Calculated properties

Formula; Method; Mean atomic volume [Å^3/atom]; experiment
face-centered cubic Pt; GFN1-xTB (tight binding); 17.3; volume = 15.08 Å³/atom (diffraction)